{"formula": "Ag2HgSnSTe3", "sg": "Cm", "case": "+0.8% isotropic strain within the (010) plane", "xc": "r2SCAN", "average volume per atom [Å³/atom]": 32}
{"formula": "intermetallic CaAgSn2", "sg": "P4/nmm", "xc": "SOGGA", "average volume per atom [Å³/atom]": 23}
{"formula": "HfTi7S8", "sg": "P-6m2", "xc": "GFN1-xTB (tight binding)", "average volume per atom [Å³/atom]": 16}
{"formula": "potassium indium bismuth iodide K2InBiI6", "sg": "R3", "xc": "r2SCAN", "average volume per atom [Å³/atom]": 47}
{"formula": "strontium platinum phosphide SrPt2P2", "sg": "I4/mmm", "xc": "PET-OMat-S (machine-learned potential)", "average volume per atom [Å³/atom]": 19}
{"formula": "ruthenium nickel silicide RuNi3Si2", "sg": "P-6m2", "xc": "PET-OMat-S (machine-learned potential)", "average volume per atom [Å³/atom]": 12}
{"formula": "molybdenum phosphide (MoP)", "sg": "P63/mmc", "xc": "HSE12s+SOC", "average volume per atom [Å³/atom]": 14, "observed": "MoP (P-6m2): volume 14.35 Å³/atom (diffraction)"}
{"formula": "intermetallic Nb3Ru", "sg": "Cmcm", "case": "+2% isotropic strain within the (001) plane", "xc": "PBEsol", "average volume per atom [Å³/atom]": 17}
{"formula": "titanium tantalum vanadium carbide Ti2TaV3C4", "sg": "P-3m1", "case": "under 8 GPa pressure", "xc": "MACE-MPA-0 (machine-learned potential)", "average volume per atom [Å³/atom]": 11}
{"formula": "scheelite-type YVO4", "sg": "I41/a", "case": "at 1.5 GPa", "xc": "r2SCAN", "average volume per atom [Å³/atom]": 12, "observed": "YVO4 (I41/amd) at ambient pressure: volume 13.28 Å³/atom (diffraction)"}
{"formula": "intermetallic W5RuNi2", "sg": "P-4m2", "xc": "HSEsol", "average volume per atom [Å³/atom]": 14}
{"formula": "barium nickel platinum sulfide Ba2NiPtS6", "sg": "P3m1", "xc": "PBEsol", "average volume per atom [Å³/atom]": 22}